DFT results

NaKRbAs (P6_3mc, hexagonal) by HSE -> computed lowest direct bandgap 0.696 eV, 50th-percentile optical transition energy 3.341 eV
Zr2N2O (I4/mmm), +2% biaxial strain in the (100) plane by HSE -> computed lowest direct bandgap 2.999 eV
C16H11ClO (P1, triclinic) by CAM-B3LYP -> computed lowest direct bandgap 5.776 eV
AuRbCs4O2Te (P4/mmm, tetragonal) by HSE -> computed lowest direct bandgap 2.262 eV
monoclinic indium germanate, -3.6% biaxial strain in the (100) plane by PBE0-1/3 -> computed lowest direct bandgap 5.579 eV; vs measured: unstrained In2Ge2O7 (C2/m): band gap = 4.43 eV
sodium hexafluorohafnate (Na2HfF6) (P-31m, trigonal) by DD-r2SCANH -> computed lowest direct bandgap 13.49 eV
C4H3N3 (Pc, monoclinic), at 6 GPa by mTASK -> computed lowest direct bandgap 5.172 eV
Sn3SrBa2O9 (C2/m, monoclinic), on the lattice of Ba2SrTi3O9 by GGA-PBEsol -> computed lowest direct bandgap 2.624 eV
CuLiMgSiSTe3 (P1, triclinic) by HSE -> computed lowest direct bandgap 2.070 eV, 50th-percentile optical transition energy 5.779 eV
Mg2Ti2Ir2InAl (P-4m2), +0.5% biaxial strain in the (001) plane by evGW0@r2SCAN -> computed lowest direct bandgap 1.399 eV, 50th-percentile optical transition energy 3.025 eV
Zn3LiKO4 (Cm, monoclinic), +1% biaxial strain in the (001) plane by TPSS -> computed lowest direct bandgap 1.739 eV
Cr2S3Se (P3m1), +1% biaxial strain in the (0001) plane by HSE12 -> computed lowest direct bandgap 0.799 eV
cubic perovskite potassium cadmium fluoride by GW (G0W0@r2SCAN) -> computed lowest direct bandgap 8.258 eV, 50th-percentile optical transition energy 17.53 eV
MgIn2Se4 (I-4) by rev-vdW-DF2 -> computed lowest direct bandgap 1.189 eV
Mg2OS (Pmmn, orthorhombic) by HSE -> computed lowest direct bandgap 4.323 eV
InGa6P4Sb3 (Cm) by HSE -> computed lowest direct bandgap 0.770 eV, 50th-percentile optical transition energy 4.282 eV
MgInLaTeSe2 (Pm, monoclinic) by SOGGA -> computed lowest direct bandgap 1.578 eV
copper thiophosphate (Cu3PS4) (I-42m, tetragonal) by HSE12 -> computed lowest direct bandgap 2.720 eV
ZnNiY2O6 (R-3, rhombohedral) by r²SCAN -> computed lowest direct bandgap 1.788 eV
Ta2In4O11 (P-1, triclinic) by HSE -> computed lowest direct bandgap 3.310 eV
C2H6S2 (P2_12_12_1, orthorhombic) by HSE06+D3(BJ) -> computed lowest direct bandgap 5.374 eV, harmonic average of the effective mass of holes over crystal directions 3.441 m_e
WBa2O5 (Pnma, orthorhombic), +2.25% shear strain between [001] and [100] by CAM-B3LYP -> computed lowest direct bandgap 7.529 eV; vs measured: unstrained WBa2O5 (Pnma): band gap = 3.9 eV (powder, UV-vis diffuse reflectance)
PNO2F6 (C2/m, monoclinic), +1% biaxial strain in the (001) plane by rev-vdW-DF2 -> computed lowest direct bandgap 3.245 eV
AsNO2F6 (C2/m, monoclinic), at 1 GPa by HSE06+D3 -> computed lowest direct bandgap 6.099 eV
SnRb2Se2O8 (R-3m, rhombohedral) by evGW0@r2SCAN -> computed lowest direct bandgap 5.979 eV
PtSn2ZrSe8 (P2/m, monoclinic), at 3 GPa by HSE12 -> computed lowest direct bandgap 1.113 eV
AlGaPAs (Pmm2, orthorhombic) by evGW@r2SCAN -> computed lowest direct bandgap 2.355 eV
SnRhTe (P2_1/c, monoclinic) by HSE -> computed lowest direct bandgap 0.692 eV, 50th-percentile optical transition energy 2.586 eV
SnPtO4 (P2/m) by HSE -> computed lowest direct bandgap 1.918 eV
TaLa2NaO6 (P2_1/c, monoclinic), -0.5% biaxial strain in the (001) plane by HSE -> computed lowest direct bandgap 5.890 eV, strain energy 0.540 meV atom⁻¹, direction-averaged in-plane stress σ_ip (positive for tension) -1.038 GPa
C18H4Cl4N4S4 (P-1, triclinic) by rVV10 -> computed lowest direct bandgap 1.232 eV
HfGeSi2O8 (P3, trigonal), -0.8% biaxial strain in the (0001) plane by vdW-DF -> computed lowest direct bandgap 4.776 eV